Simulation summary

formula	space group	system	method	calculated energy band gap [eV]	measured
PtAgCu2	I4/mmm	(100) surface, 4.0 Å film	DFT-HSE06	0.0	-
SiP	R3m, rhombohedral	freestanding sheet, 2 layers	HSE06+D3	1.7	bulk SiP (Cmc21): band gap = 1.71 eV
ordered Ba1.5Sr1.5TaN3	Pm, monoclinic	-	DFT-r2SCAN	1.2	-
GaAlSbAs	Cm	-	B1WC	1.1	-
zirconium cobalt silicide (ZrCoSi)	Pnma, orthorhombic	(010) surface plane, 5.7 Å film	PBEsol+DMFT	0.0	-
francium selenide (Fr2Se)	Fm-3m, cubic	(110) surface plane, 11.9 Å film	DFT-HSE06	1.9	-
yttrium scandium aluminum oxide (Y2ScAlO6)	R-3, rhombohedral	(11-20) surface plane, 10.9 Å film	DFT-HSE06	5.2	-
bismuth indium telluride (Bi3InTe6)	Cmc2_1, orthorhombic	(110) surface plane, 9.6 Å film	DFT-r2SCAN	1.1	-
Mg2CdSc3Ta3	Fmm2	-	v2-sregTM	0.0	-
MgAl2Se4	R-3m	sheet, 2 layers	HLE17	1.9	-
intermetallic Rh4Co5(110) surface	I4/mmm, tetragonal	10.8 Å film	WC	0.0	-
intermetallic ZrV2(10-10) surface	P6_3/mmc, hexagonal	13.4 Å film	vdW-DF2	0.0	bulk ZrV2 (Fd-3m): band gap = 0 eV (a metal, no gap)
Ge11C(100) surface	C2, monoclinic	12.2 Å film	DFT-PBEsol	0.0	-
RbSrCl2Br(100) surface	P4/mbm, tetragonal	7.6 Å film	DFT-HSE06	5.8	-
Bi2Se3	R-3c	-	DFT-HSE06	1.2	Bi2Se3 (tetradymite, R-3m): band gap = 0.27 eV (298 K)
WRhPt	Imm2	-	PBEsol+DMFT	0.0	-